Calculated properties

r²SCAN shifted to the HSE06 gap run on Ba2In2O5 (P4/mmm) finished: theoretical absorption onset relative to the band gap = 0.89 eV, threshold energy for direct absorption of 10 per micrometer = 4.34 eV, 589 nm absorption coefficient due to k-conserving transitions = 0.00 per μm, ideal solar cell efficiency η (thickness L = 0.5 μm, direct absorption) = 8.5 %
DFT-r2SCAN run on Rh9PdPt2 (P4/mmm) finished: smallest rhodium–rhodium separation d_min = 2.70 Å, first-neighbor distance r(Rh–Pd) = 2.71 Å, first-neighbor distance r(Rh–Pt) = 2.71 Å
r²SCAN+rVV10 run on C26H26Cd2N4O10 (P-1) finished: V_zz(Cd) = -9.26 ×10²¹ V/m², asymmetry parameter of the electric field gradient at Cd = 0.15
DFT-r2SCAN run on K3In(IO3)6 (P-1) finished: volume per atom = 16.8 A^3/atom; vs experiment: volume 16.76 Å³/atom (293 K, diffraction)